formula; symmetry; case; method; remark; result; lab value
RhTa4Si; I422, tetragonal; -; optB86b-vdW; -; DOS near E_F (about ±0.2 eV) 0.837 states/eV per atom; -
Hf2ZrSnS8; P1; -; BEEF-vdW; doubtful: it includes the strain energy of another functional's geometry; energy difference ΔE with respect to the P2 ordered configuration -0.543 meV atom⁻¹; -
Ni2SiO4; Fd-3m; at 20 GPa; r2SCAN; -; average volume per atom 8.6 Å³/atom; Ni2SiO4 (Fd-3m) at ambient pressure: volume 9.30 Å³/atom (296 K, diffraction)
Cd4Mg4Se7Te; Pmm2; -; PBEsol; -; "D_calc 4.563 g/cc; average nearest-neighbor distance 2.598 Å; a 4.305 Å; b-axis lattice constant 8.616 Å; cell parameter along the c axis 12.04 Å; average distance from the Mg site to its 4 nearest neighbors 2.599 Å"; -
Pt2NdSiGe; I4mm, tetragonal; -; r2SCAN; doubtful: the cell isn't fully relaxed; calculated E_gap 0.00 eV; -
W7Ta; Immm, orthorhombic; -; PBEsol; -; lowest Γ-point phonon frequency excluding acoustic modes (imaginary reported as negative) 98.33 1/cm; -
C10H8Br2F2N2Pd; P-1; at 0.5 GPa; HSEsol; -; calculated E_g^dir 3.472 eV; -
C5H13Cl3N2Mn; P21, monoclinic; -; rVV10; without LO-TO splitting; top zone-centre optical mode 3224 1/cm; -